Simulation summary

tetragonal Sc₂GaAlN₄ in P4/mmm, tetragonal, (110) slab, 10.8 Å slab by SCAN → electron affinity (EA) 3.2 eV
hexagonal-diamond Ge in P63/mmc, (0001) surface, 9.9 Å film, hydrogen-capped by HSE03 → electron affinity (EA) 3.7 eV
trigonal NiTeSe in P3m1, trigonal, (112̄0) slab, 3.7 Å slab by r2SCAN → electron affinity (EA) 4.6 eV
rhombohedral InGaO₃ in R3̄, rhombohedral, (0001) slab, 9.4 Å slab by PBE+D3(BJ) → electron affinity (EA) 4.8 eV
rhombohedral NaInSe₂ in R3̄m, rhombohedral, (112̄0) slab, 6.0 Å slab by vdW-DF → electron affinity (EA) 3.7 eV
monoclinic Ga₂O₃, (100) slab, 11.9 Å slab by vdW-DF2 → electron affinity (EA) 5.3 eV [observed: electron affinity 4 eV (single crystal, (100) face, photoemission spectroscopy)]
w-BN in P6₃mc, hexagonal, (112̄0) slab, 7.7 Å slab by HSE06@PBE → electron affinity (EA) 2.1 eV [observed: BN (cubic, F-43m): electron affinity -0.3 eV]
orthorhombic ordered SnS₀.₅Se₀.₅ in Pmn2₁, orthorhombic, (100) slab, 6.2 Å slab by HSE06 → electron affinity (EA) 4.2 eV
As₂Se₃, 2D slab by r2SCAN → electron affinity (EA) 3.7 eV
rhombohedral InGa₃AlP₅ in R3m, rhombohedral, (112̄0) slab, 7.8 Å slab by HSE06 → electron affinity (EA) 3.8 eV
orthorhombic Al₂GaPAs₂ in Imm2, orthorhombic, (100) slab, 5.9 Å slab by HSE06@PBE → electron affinity (EA) 4.8 eV
orthorhombic GeSe, 2D slab, 4 monolayers by PBEsol → electron affinity (EA) 3.8 eV [observed: GeSe (Pnma): electron affinity 4.27 eV (ionisation energy less the band gap)]
SrBi₂O₄, 2D slab by PBEsol → electron affinity (EA) 2.1 eV
2H-AlN, (101̄0) slab, 10.8 Å slab by r2SCAN → electron affinity (EA) 2.7 eV [observed: AlN (P63mc): electron affinity 1.9 eV]
1T-HfSe₂ in P3̄m1, trigonal, 2D slab, 3 monolayers by HSE06@PBE → electron affinity (EA) 4.7 eV
InGa2Sb3 in P3m1, (11-20) surface, 4.4 Å film by PBEsol → electron affinity (EA) 3.9 eV
Bi4Sb2Te9, neutral Bi-on-Sb antisite in a sheet, 30-atom cell by LDA → electron affinity (EA) 4.7 eV
GeSiO4 in P21/c, (001) surface, 9.4 Å film by r2SCAN → electron affinity (EA) 4.3 eV
Sb2S3 in C2/m, sheet, 2 layers by PBE → electron affinity (EA) 4.7 eV
tetragonal LaZnSbO in P4/nmm, tetragonal, (100) slab, 8.4 Å slab by PBEsol → electron affinity (EA) 2.5 eV
monoclinic ordered Ga₀.₇₅Al₀.₂₅N in Cm, monoclinic, (010) slab, 7.9 Å slab by r2SCAN → electron affinity (EA) 3.6 eV
trigonal Sn₄C₃Ge in P3m1, trigonal, (112̄0) slab, 9.4 Å slab by PBE → electron affinity (EA) 4.4 eV
perovskite BaZrS₃ in Pnma, orthorhombic, (100) slab, 7.1 Å slab by PBEsol → electron affinity (EA) 4.5 eV
monoclinic Sn₂Si₃CGe₄ in Cm, monoclinic, (010) slab, 3.9 Å slab by PW91 → electron affinity (EA) 4.2 eV
KLaTi2O6 in I-42m, (100) surface, 10.9 Å film by PBEsol → electron affinity (EA) 3.8 eV
rhombohedral GeBi₂Te₄ in R3̄m, rhombohedral, 2D slab, 2 monolayers by LDA → electron affinity (EA) 4.5 eV
rock-salt RbBr, (110) slab, 14.9 Å slab by r2SCAN → electron affinity (EA) 1.3 eV
orthorhombic SnPb₂S₃ in Immm, orthorhombic, (001) slab, 12.4 Å slab by PBEsol → electron affinity (EA) 3.4 eV
perovskite NaSbO3 in Pnma, (100) surface, 11.0 Å film by PBEsol → electron affinity (EA) 5.3 eV
monoclinic In₂GaAs₂Sb in Cm, monoclinic, (010) slab, 8.6 Å slab by HSE06 → electron affinity (EA) 3.6 eV
SiSn in R-3m, (0001) surface, 6.9 Å film, hydrogen-capped by LDA → electron affinity (EA) 4.1 eV
orthorhombic Mg₂SnO₄ in Pbam, orthorhombic, (100) slab, 7.8 Å slab by revTPSS → electron affinity (EA) 4.6 eV